DFT results

Crystal, Symmetry, Case, Functional, Remark, Result, experimental value
MoTa2CB2, Pm, -, DFT (PBEsol), -, bulk modulus B_0 282 GPa, -
NaGeSb, P63mc, "(0001) plane strained biaxially by +2%, remaining dimensions unchanged", r2SCAN meta-GGA, -, energy difference ΔE with respect to the unstrained lattice 6.227 meV/atom; mean in-plane stress σ_∥ (positive = tensile) 1.698 GPa, -
V3Ag4, P6/mmm, -, HSE06 hybrid DFT, -, V/N 15 Å³ per atom, -
SrBa2Cl6, P-62m, -, HSE06 hybrid DFT, -, V/N 28 Å³ per atom, -
GeSiC, P3m1, "[0001] axis strained by -3%, remaining dimensions unchanged", MACE-MPA-0 (machine-learned potential), -, lowest q = 0 optical phonon frequency ν_opt (minus sign if imaginary) 85.59 cm-1, -
CaMg5Se6, C2/m, +0.5% biaxial strain in the (100) plane, HSE06 hybrid DFT, -, calculated energy gap 3.0 eV, -
MoCu2Br6, R-3, ε_biax = -2.4% in the (0001) plane, r2SCAN+D3(BJ), -, density of states N(E) averaged over approximately E_F ± 0.2 eV 0.521 states/eV per atom; electron spin polarization in an energy window around E_F 98.00 %; largest local magnetic moment (spin contribution) 1.972 Bohr magnetons; energy difference ΔE with respect to the unstrained lattice 6.915 meV/atom; mean in-plane stress σ_∥ (positive = tensile) -1.965 GPa, -
Ge3Si7, R3m, -, DFT (PBEsol), without LO-TO splitting, top zone-centre optical mode 490 cm-1, "Ge3Si7 (alloy, Fd-3m): highest zone-centre phonon 499 cm⁻¹ (film, Raman)"